Computed values

InAlSe2Te (No. 8) (-0.75% uniaxial strain along [100]) was studied in PBE+D3(BJ), where its lattice constant a equals 6.776 Å, its b-axis lattice constant equals 3.882 Å, its unit cell dimension c equals 9.642 Å, its D_calc equals 5.596 g/cm3, its mean nearest-neighbour distance equals 2.618 Å and its minimum distance from Te to its nearest neighbors equals 2.830 Å. Within PET-OMat-S (machine-learned potential), ZrNbMo2Si4 (Pmmm) is found to have a formation energy from the elements of -0.2 eV per atom. Experimentally, SiO2 (P42/mnm) has an optical gap of 8.75 eV (single crystal, 290 K, optical absorption threshold). SiO2 (P6222) was studied in DFT (LDA), where its calculated lowest direct bandgap equals 5.671 eV. Zn2SSe (No. 115) was studied in DFT-PBEsol, where its formation energy from the elements equals -0.7 eV per atom. Within DFT-PBEsol, RuRhAl2 (No. 123) is found to have a formation energy from the elements of -0.9 eV per atom. Within SCAN, InN (F-43m) (+2% uniaxial strain along [111]) is found to have a strain energy Es of 3.873 meV atom⁻¹ and a uniaxial stress (tension positive) of 4.109 GPa. CdZnTe2 (No. 25) (+0.5% biaxial strain in the (001) plane) was studied in DFT-PBE, where its cell volume per atom equals 33 Å³ per atom. Rb6InAlO6 (No. 8) was studied in SevenNet-l3i5 (machine-learned potential), where its bulk modulus K equals 32 GPa. Within PET-OMat-S (machine-learned potential), Ta3Nb3C2N4 (No. 8) (+2% biaxial strain in the (001) plane) is found to have a strain energy Es of 14.50 meV atom⁻¹ and an average of the two in-plane principal stresses (tension taken as positive) of 10.14 GPa. KFeSi3O8 (No. 2) was studied in DFT-r2SCAN, where its total magnetic moment per atom equals 0.0 μ_B/atom. Within DFT-r2SCAN, Li8SiGeO8 (No. 38) (+1% uniaxial strain along [010], other dimensions held) is found to have a calculated Eg of 5.0 eV. Within DFT (LDA), CdZn3S3Se (No. 156) (remark: doubtful: it includes the strain energy of another functional's geometry) is found to have a formation energy from the elements of -0.8 eV per atom.